Benchmark for ZnGeAs2 (I-42d)

Lattice thermal conductivity at 300 K. Calculations give 21.45 W/(m K) with Boltzmann equation in PET-MAD, on a structure that the potential relaxed and DFT didn't, by the Boltzmann equation in a learned potential. Measurements give 11 W/(m K) (thermal conductivity, 300 K) and 10.5 W/(m K) (thermal conductivity, 298 K).